Computed values

Crystal	Space group	observed	Theory	ΔEf [eV per atom]
As1 Cu1 Ge1 Te1	R3m	-	HSE06+D3	-0.01
Ge1 Te5 Y5	C2/m	-	r2SCAN+rVV10	-1.60
Ag1 Ga1 Te3 Zn1	P-4	-	r2SCAN+rVV10	-0.36
Co1 Fe1	Fd-3m	-	DFT (r2SCAN)	-0.10
B2 ScPd	-	formation enthalpy = -178 kJ/mol (give or take 0.023, by direct synthesis calorimetry)	DFT (PBEsol)	-0.90
Dy4 Ge1 Ni3	Pmm2	-	r2SCAN+rVV10	-0.57
Al4 Cu7 Ga1	P-1	-	DFT (r2SCAN)	-0.18
Sc5SbTe5	C2/m	-	r2SCAN+rVV10	-1.37